Calculated properties

Task: estimate the rev-vdW-DF2 result for the (001) Pd₂Te surface [I4/mmm, no. 139] (thickness t = 4.1 Å).
Answer: calculated bandgap 0.00 eV

Q: What does GW (G₀W₀@PBEsol) give for the (110) Hg₂SeTe surface [I4̄2d, no. 122] (thickness t = 4.5 Å)?
A: The calculated min. direct gap is 2.458 eV.

Q: What does HSE give for the (010) surface of InGaS2Se [Cm] (3.8 Å film)?
A: The electron affinity is 3.48 eV.

Q: What does GGA-PBEsol give for an arsenic-on-antimony substitution (As_Sb) in Ga₃Au₄La₂Sb [P4̄m2, no. 115] (substituted fraction x = 1/4)?
A: The substitutional energy is -0.02 eV.

Task: estimate the OFR2 result for a fluorine-on-nitrogen substitution (F_N) (next to 2 Nb, 1 Ti and 3 W) in W₂NbTiN₄ [Amm2, no. 38] (substituted fraction x = 1/12).
Answer: density of states within about 0.4 eV of the Fermi energy 0.274 states/eV per atom

Task: estimate the HSE result for the (010) VNbO₅ surface [P2₁/m, no. 11] (thickness t = 5.5 Å).
Answer: calculated min. direct gap 3.966 eV

Q: What does SOGGA give for the (100) Ac₂MgO₄ surface [I4/mmm, no. 139] (thickness t = 5.9 Å)?
A: The electron affinity is 2.01 eV.

As measured, bulk TaYO4 (C2/c) has a band gap of 5.0 eV (transmittance).
Q: What does HSEsol give for the (110) M-TaYO₄ surface [C2/c, no. 15] (thickness t = 9.5 Å)?
A: The calculated min. direct gap is 5.313 eV.